| Formula | Space group | Case | Theory | Volume per atom [A^3/atom] | experiment |
|---|---|---|---|---|---|
| GaAlN2 | P3m1 | under biaxial strain of +1.2% in the (0001) plane | DFT (PBE) | 11.4 | - |
| Sn2SiGeO8 | Pmmm | uniaxial strain ε = +0.5% along [100] | DFT (PBEsol) | 10.5 | - |
| cubic cesium lead bromide | - | - | LAK | 42.6 | volume = 40.45 Å³/atom (diffraction) |
| CoAg | Amm2 | - | DFT (PBE) | 14.6 | - |
| silicon nitride | P63/m | at 20 gigapascals | PET-MAD-S 1.6 (machine-learned potential) | 9.7 | Si3N4 (P63/m) at ambient pressure: volume = 10.40 Å³/atom (295 K, diffraction) |
| Ag4Pd | Ccce | - | MACE-MPA-0 (machine-learned potential) | 19.7 | - |
| ReTiMo2Te8 | Pmm2 | - | rVV10 | 26.8 | - |
| Hf2CN | P4/mmm | -2.4% biaxial strain in the (001) plane | DFT (PBEsol) | 11.3 | - |